Relaxed structures from a DFT study of interstitial Ar in Sc2O3 (Ia-3)

They can include metastable forms and reference structures, such as a clean host or a free molecule. Learned potentials proposed many of the starting structures, and made any amorphous part.

A periodic cell (ArO48Sc32, charge +1, net moment 1 μB), relaxed in DD-RSH-CAM with forces of up to 0.13 eV/Å left:
81
Lattice="0 0 -9.8336 0 9.8336 0 9.8336 0 0" pbc="T T T"
Sc 4.926 9.82 -9.816
O 1.447 6.184 -8.99
O 3.538 1.287 -8.895
O 6.28 3.595 -8.913
O 8.486 8.497 -8.903
O 8.874 1.38 -8.564
O 0.948 3.514 -8.563
O 8.533 5.715 -8.622
O 1.375 8.925 -8.576
O 3.618 3.961 -8.458
O 5.876 6.274 -8.491
O 4.002 8.449 -8.534
O 6.218 0.925 -8.432
Sc 0.217 7.374 -7.978
Sc 4.893 2.452 -7.743
Sc 2.805 0.011 -7.383
Sc 7.733 0.056 -7.401
Sc 6.977 4.835 -7.433
Sc 2.098 4.902 -7.392
Sc 9.812 2.482 -7.048
Sc 4.882 7.35 -6.993
Ar 8.271 6.925 -6.467
O 9.597 8.892 -6.539
O 1.283 0.993 -6.31
O 8.507 3.991 -6.309
O 3.566 5.855 -6.313
O 0.972 6.309 -6.293
O 3.951 1.4 -6.223
O 5.829 3.524 -6.236
O 6.318 8.86 -6.176
O 8.411 1.324 -5.868
O 1.349 3.634 -5.866
O 3.54 8.56 -5.871
O 6.07 6.2 -5.702
Sc 4.888 0.063 -4.929
Sc 2.446 2.13 -4.922
Sc 7.336 2.829 -4.923
Sc 4.815 4.876 -4.915
Sc 9.818 4.899 -4.92
Sc 2.421 7.053 -4.946
Sc 9.821 0.132 -4.809
Sc 7.003 7.634 -4.57
O 6.274 1.312 -3.962
O 1.341 8.578 -3.971
O 3.47 3.612 -3.942
O 8.36 6.191 -3.911
O 8.434 8.867 -3.653
O 0.961 1.429 -3.612
O 8.876 3.529 -3.644
O 1.251 5.882 -3.572
O 3.922 6.306 -3.611
O 3.605 0.96 -3.548
O 6.164 3.961 -3.532
O 5.668 8.543 -3.504
Sc 4.889 2.468 -2.793
Sc 9.795 7.374 -2.837
Sc 2.114 0.003 -2.464
Sc 2.776 4.925 -2.466
Sc 7.69 4.888 -2.455
Sc 6.976 0.044 -2.429
Sc 9.828 2.473 -2.119
Sc 4.861 7.354 -2.049
O 8.529 0.926 -1.422
O 1.293 3.944 -1.425
O 6.193 5.858 -1.378
O 3.614 8.903 -1.371
O 5.851 1.389 -1.28
O 3.96 3.548 -1.29
O 8.894 6.29 -1.331
O 0.926 8.449 -1.331
O 1.37 1.289 -0.96
O 8.441 3.588 -0.974
O 3.533 6.205 -0.941
O 6.297 8.534 -0.927
Sc 9.827 0.007 -0.055
Sc 9.828 4.878 -0.064
Sc 2.504 7.754 -0.057
Sc 7.372 2.106 -0.016
Sc 2.454 2.793 -0.014
Sc 4.896 4.908 0
Sc 7.394 6.986 -0.021

A periodic cell (ArO48Sc32), relaxed in DD-RSH-CAM:
81
Lattice="0 0 -9.8336 0 9.8336 0 9.8336 0 0" pbc="T T T"
Sc 2.465 7.736 -9.831
O 3.844 1.432 -9.255
O 6.286 3.633 -8.916
O 1.377 6.257 -8.912
O 8.457 8.566 -8.902
O 5.83 6.305 -8.557
O 6.258 0.927 -8.462
O 8.852 1.412 -8.536
O 3.529 3.971 -8.544
O 8.484 5.92 -8.459
O 3.984 8.452 -8.51
O 0.601 3.833 -8.421
O 1.302 8.849 -8.424
Ar 1.689 1.678 -8.158
Sc 4.929 2.42 -7.811
Sc 9.811 7.382 -7.723
Sc 7.736 0.007 -7.375
Sc 2.032 4.929 -7.42
Sc 6.979 4.94 -7.403
Sc 2.836 9.592 -7.193
Sc 9.601 2.636 -7
Sc 4.936 7.332 -7.013
O 3.968 1.291 -6.314
O 3.598 5.824 -6.322
O 6.216 8.873 -6.312
O 5.824 3.516 -6.243
O 8.438 4.059 -6.244
O 0.923 6.284 -6.206
O 8.868 8.443 -6.199
O 1.42 0.597 -6.002
O 8.449 1.327 -5.855
O 1.295 3.528 -5.871
O 6.278 6.198 -5.868
O 3.598 8.434 -5.774
Sc 4.878 4.876 -4.963
Sc 2.42 2.031 -4.91
Sc 7.333 2.826 -4.905
Sc 9.817 4.915 -4.884
Sc 2.437 6.977 -4.897
Sc 7.374 7.707 -4.924
Sc 4.957 9.818 -4.923
Sc 9.814 9.812 -4.857
O 6.305 1.282 -4.01
O 3.517 3.597 -4.016
O 8.446 6.198 -3.977
O 1.381 8.484 -3.917
O 3.633 0.923 -3.555
O 0.927 1.376 -3.581
O 8.874 3.527 -3.624
O 6.199 3.971 -3.562
O 3.973 6.277 -3.641
O 5.863 8.445 -3.64
O 1.282 5.829 -3.535
O 8.527 8.844 -3.504
Sc 4.941 2.437 -2.86
Sc 9.826 7.372 -2.796
Sc 2.827 4.935 -2.507
Sc 7.708 4.915 -2.466
Sc 2.116 9.812 -2.455
Sc 7.043 9.825 -2.466
Sc 0.008 2.464 -2.103
Sc 4.915 7.374 -2.131
O 8.568 0.936 -1.383
O 5.924 1.382 -1.357
O 4.061 3.6 -1.404
O 1.327 3.986 -1.393
O 6.2 5.862 -1.394
O 3.639 8.868 -1.395
O 8.845 6.334 -1.312
O 0.937 8.457 -1.271
O 1.413 1.304 -0.988
O 8.444 3.639 -0.972
O 3.527 6.216 -0.964
O 6.335 8.527 -0.994
Sc 2.637 2.844 -0.24
Sc 7.384 2.115 -0.028
Sc 4.916 4.956 -0.022
Sc 9.813 4.981 -0.025
Sc 7.373 7.043 -0.014
Sc 4.982 9.816 -0.027
Sc 9.829 9.829 -0.01

A periodic cell (ArO48Sc32, charge -1, net moment 1 μB), relaxed in DD-RSH-CAM:
81
Lattice="0 0 -9.8336 0 9.8336 0 9.8336 0 0" pbc="T T T"
Sc 4.875 4.909 -9.812
Sc 4.938 9.799 -9.826
O 3.544 1.294 -8.912
O 6.257 3.571 -8.912
O 1.409 6.24 -8.946
O 8.515 8.478 -8.933
O 8.459 5.629 -8.669
O 8.895 1.387 -8.567
O 0.941 3.537 -8.566
O 1.4 8.978 -8.586
O 5.847 6.268 -8.467
O 4.003 8.446 -8.542
O 6.225 0.915 -8.448
O 3.602 3.955 -8.436
Sc 0.216 7.529 -7.846
Sc 4.904 2.428 -7.748
Sc 2.819 0.038 -7.383
Sc 6.949 4.81 -7.437
Sc 2.083 4.937 -7.393
Sc 7.797 0.006 -7.344
Sc 9.828 2.484 -7.044
Sc 4.886 7.366 -6.982
Ar 8.197 6.772 -6.512
O 9.401 8.883 -6.507
O 1.341 1.054 -6.327
O 8.509 3.977 -6.316
O 3.553 5.863 -6.31
O 0.969 6.333 -6.253
O 3.976 1.407 -6.227
O 5.83 3.512 -6.229
O 6.274 8.854 -6.206
O 8.425 1.353 -5.856
O 1.366 3.664 -5.869
O 3.517 8.567 -5.873
O 6.035 6.189 -5.715
Sc 4.919 0.059 -4.941
Sc 9.821 0.058 -4.928
Sc 2.44 2.131 -4.927
Sc 7.35 2.831 -4.921
Sc 0 4.908 -4.915
Sc 4.828 4.897 -4.89
Sc 2.43 7.045 -4.928
Sc 7.02 7.566 -4.506
O 6.29 1.329 -3.968
O 8.475 6.174 -3.959
O 1.357 8.564 -3.978
O 3.47 3.621 -3.934
O 3.605 0.976 -3.555
O 0.952 1.423 -3.632
O 8.872 3.537 -3.649
O 1.27 5.869 -3.552
O 3.901 6.301 -3.616
O 8.442 8.855 -3.591
O 6.159 3.951 -3.529
O 5.637 8.638 -3.517
Sc 4.891 2.463 -2.799
Sc 9.804 7.385 -2.841
Sc 2.114 0.009 -2.483
Sc 2.78 4.926 -2.459
Sc 7.661 4.961 -2.491
Sc 6.982 0.033 -2.448
Sc 9.816 2.477 -2.137
Sc 4.976 7.306 -2.115
O 8.532 0.934 -1.414
O 1.287 3.953 -1.424
O 3.62 8.916 -1.382
O 5.85 1.382 -1.289
O 3.955 3.53 -1.28
O 6.199 5.771 -1.263
O 8.887 6.306 -1.343
O 0.938 8.457 -1.337
O 1.375 1.301 -0.967
O 8.435 3.593 -0.987
O 3.539 6.202 -0.948
O 6.314 8.515 -0.931
Sc 9.833 0.015 -0.062
Sc 9.812 4.904 -0.062
Sc 2.513 7.758 -0.071
Sc 7.379 2.1 -0.013
Sc 2.444 2.803 -0.008
Sc 7.396 6.96 -0.005

A periodic cell (ArO48Sc32, charge -2), relaxed in DD-RSH-CAM:
81
Lattice="0 0 -9.8336 0 9.8336 0 9.8336 0 0" pbc="T T T"
Sc 4.865 4.906 -9.79
O 1.415 6.239 -8.951
O 3.542 1.294 -8.905
O 6.255 3.568 -8.889
O 8.52 8.481 -8.939
O 8.464 5.638 -8.663
O 8.895 1.387 -8.566
O 0.939 3.538 -8.564
O 1.405 8.978 -8.597
O 5.837 6.272 -8.462
O 3.996 8.447 -8.546
O 6.224 0.915 -8.447
O 3.596 3.944 -8.417
Sc 0.221 7.524 -7.859
Sc 4.91 2.431 -7.732
Sc 2.817 0.04 -7.385
Sc 6.94 4.824 -7.414
Sc 2.09 4.942 -7.385
Sc 7.794 0.003 -7.347
Sc 9.829 2.489 -7.046
Sc 4.881 7.368 -6.989
Ar 8.2 6.808 -6.523
O 9.425 8.902 -6.526
O 1.345 1.063 -6.328
O 8.513 3.977 -6.319
O 3.554 5.874 -6.3
O 0.968 6.333 -6.261
O 3.975 1.407 -6.224
O 5.842 3.509 -6.211
O 6.254 8.865 -6.234
O 8.425 1.35 -5.862
O 1.375 3.665 -5.875
O 3.506 8.571 -5.878
O 6.048 6.176 -5.777
Sc 4.928 0.048 -4.945
Sc 9.82 0.059 -4.929
Sc 2.451 2.143 -4.926
Sc 7.35 2.821 -4.913
Sc 0.005 4.903 -4.909
Sc 2.427 7.042 -4.929
Sc 4.883 4.953 -4.806
Sc 7.019 7.521 -4.485
O 6.293 1.311 -3.975
O 8.534 6.193 -4.011
O 1.354 8.569 -3.983
O 3.476 3.63 -3.922
O 8.869 3.544 -3.657
O 3.598 0.979 -3.562
O 0.949 1.432 -3.637
O 3.851 6.313 -3.61
O 8.445 8.859 -3.601
O 6.159 3.893 -3.513
O 1.269 5.862 -3.549
O 5.63 8.649 -3.523
Sc 9.801 7.385 -2.85
Sc 4.887 2.45 -2.794
Sc 2.112 0.013 -2.482
Sc 6.977 0.011 -2.453
Sc 2.77 4.927 -2.452
Sc 7.59 5.058 -2.548
Sc 5.06 7.235 -2.156
Sc 9.792 2.491 -2.139
O 8.527 0.926 -1.416
O 1.282 3.95 -1.422
O 3.6 8.955 -1.37
O 5.849 1.373 -1.29
O 3.946 3.517 -1.269
O 8.888 6.309 -1.35
O 0.934 8.462 -1.342
O 6.207 5.716 -1.183
O 1.366 1.307 -0.967
O 8.444 3.576 -0.957
O 3.543 6.188 -0.945
O 6.307 8.504 -0.921
Sc 9.83 0.016 -0.067
Sc 9.794 4.897 -0.074
Sc 2.526 7.758 -0.091
Sc 7.375 2.105 -0.016
Sc 2.439 2.8 -0.003
Sc 7.394 6.952 -0.004
Sc 4.934 9.791 -0.004

A periodic cell (ArO48Sc32, charge +1, net moment 1 μB), relaxed in HSE06 with forces of up to 0.12 eV/Å left:
81
Lattice="0 0 -9.8336 0 9.8336 0 9.8336 0 0" pbc="T T T"
Sc 2.473 7.969 -9.607
O 3.523 1.331 -8.913
O 6.35 3.618 -8.874
O 1.393 6.286 -8.862
O 8.426 8.565 -8.892
O 0.961 3.566 -8.582
O 5.887 6.329 -8.57
O 6.203 0.959 -8.457
O 8.866 1.429 -8.542
O 3.662 3.973 -8.491
O 8.544 5.865 -8.481
O 4.018 8.586 -8.451
O 1.267 8.985 -8.381
Sc 4.917 2.465 -7.722
Sc 9.817 7.392 -7.739
Sc 7.712 0.013 -7.379
Sc 2.138 4.945 -7.412
Sc 7.041 4.921 -7.39
Sc 2.837 0.061 -7.332
Sc 0.007 2.466 -7.055
Sc 4.924 7.389 -7.025
O 8.528 3.947 -6.375
O 1.283 0.94 -6.307
O 3.646 5.87 -6.296
O 0.937 6.32 -6.264
O 6.201 8.9 -6.298
O 3.989 1.375 -6.217
O 5.872 3.545 -6.227
O 8.88 8.452 -6.212
O 8.459 1.287 -5.87
O 1.393 3.616 -5.904
O 6.323 6.223 -5.888
O 3.526 8.536 -5.828
Sc 2.435 2.045 -4.974
Sc 9.788 4.92 -5.023
Sc 9.823 0 -4.938
Sc 7.383 2.793 -4.948
Sc 4.984 4.932 -4.943
Sc 2.434 6.993 -4.948
Sc 7.368 7.747 -4.938
Sc 4.902 9.814 -4.904
O 3.626 3.505 -4.178
O 6.31 1.278 -3.987
O 8.433 6.232 -4.01
O 1.364 8.495 -3.958
O 1.272 5.707 -3.753
O 8.883 3.524 -3.677
O 0.939 1.383 -3.642
O 6.226 3.964 -3.554
O 5.838 8.426 -3.616
O 3.619 0.926 -3.528
O 3.943 6.176 -3.517
O 8.515 8.915 -3.547
Sc 4.961 2.429 -2.862
Sc 9.755 7.429 -2.859
Sc 2.708 4.564 -2.839
Sc 7.022 0.017 -2.462
Sc 7.75 4.92 -2.503
Sc 2.069 0.019 -2.435
Sc 9.8 2.45 -2.143
Sc 4.971 7.395 -2.09
Ar 2.033 6.463 -1.555
O 1.266 3.913 -1.477
O 8.507 0.969 -1.395
O 3.946 3.647 -1.406
O 6.243 5.862 -1.438
O 5.838 1.432 -1.3
O 8.912 6.313 -1.324
O 0.797 8.613 -1.299
O 3.584 8.9 -1.347
O 8.439 3.644 -0.957
O 6.305 8.572 -0.957
O 1.379 1.328 -0.937
O 4.009 6.541 -0.201
Sc 4.925 0.057 -0.005
Sc 9.8 0.06 -0.004
Sc 7.39 2.117 -0.002
Sc 2.454 2.841 -0.038
Sc 5.043 4.802 -0.031
Sc 9.815 4.917 -0.013
Sc 7.399 7.049 -0.031

A periodic cell (ArO48Sc32, charge +1, net moment 1 μB), relaxed in DD-RSH-CAM:
81
Lattice="0 0 -9.8336 0 9.8336 0 9.8336 0 0" pbc="T T T"
Sc 2.455 7.976 -9.621
O 3.531 1.329 -8.909
O 6.345 3.613 -8.874
O 1.394 6.292 -8.865
O 8.434 8.562 -8.888
O 0.963 3.571 -8.585
O 5.902 6.308 -8.551
O 6.207 0.958 -8.462
O 8.865 1.425 -8.542
O 3.661 3.971 -8.495
O 8.553 5.864 -8.481
O 4.006 8.57 -8.461
O 1.269 8.987 -8.389
Sc 4.92 2.462 -7.721
Sc 9.819 7.391 -7.736
Sc 7.715 0.012 -7.38
Sc 2.134 4.942 -7.413
Sc 7.042 4.926 -7.387
Sc 2.837 0.055 -7.33
Sc 0.006 2.469 -7.055
Sc 4.928 7.382 -7.027
O 8.531 3.949 -6.363
O 1.29 0.942 -6.302
O 3.641 5.868 -6.291
O 0.94 6.313 -6.268
O 6.205 8.896 -6.298
O 3.989 1.369 -6.22
O 5.874 3.548 -6.229
O 8.88 8.456 -6.214
O 8.463 1.291 -5.872
O 1.389 3.61 -5.908
O 6.314 6.222 -5.874
O 3.532 8.533 -5.834
Sc 2.44 2.046 -4.975
Sc 9.796 4.918 -5.017
Sc 2.434 6.993 -4.951
Sc 9.824 0.003 -4.941
Sc 7.386 2.798 -4.947
Sc 4.979 4.925 -4.943
Sc 7.368 7.745 -4.942
Sc 4.904 9.813 -4.909
O 3.623 3.503 -4.161
O 6.306 1.282 -3.986
O 8.442 6.238 -4.002
O 1.356 8.49 -3.957
O 1.289 5.699 -3.764
O 8.88 3.534 -3.669
O 0.941 1.381 -3.64
O 6.228 3.962 -3.556
O 5.845 8.435 -3.617
O 8.51 8.917 -3.555
O 3.619 0.927 -3.537
O 3.944 6.176 -3.511
Sc 4.963 2.428 -2.859
Sc 9.745 7.44 -2.856
Sc 2.718 4.572 -2.827
Sc 7.022 0.02 -2.462
Sc 7.745 4.923 -2.499
Sc 2.07 0.022 -2.441
Sc 9.801 2.455 -2.142
Sc 4.981 7.404 -2.104
Ar 2.001 6.469 -1.567
O 1.274 3.911 -1.474
O 8.505 0.974 -1.391
O 3.952 3.652 -1.399
O 6.239 5.867 -1.421
O 5.841 1.421 -1.302
O 8.904 6.313 -1.326
O 0.802 8.623 -1.298
O 3.582 8.901 -1.349
O 8.444 3.644 -0.958
O 6.3 8.566 -0.958
O 1.374 1.331 -0.941
O 3.971 6.537 -0.248
Sc 4.925 0.053 -0.004
Sc 9.796 0.064 -0.006
Sc 7.389 2.117 -0.002
Sc 2.456 2.837 -0.037
Sc 5.05 4.809 -0.011
Sc 9.813 4.92 -0.014
Sc 7.394 7.045 -0.014
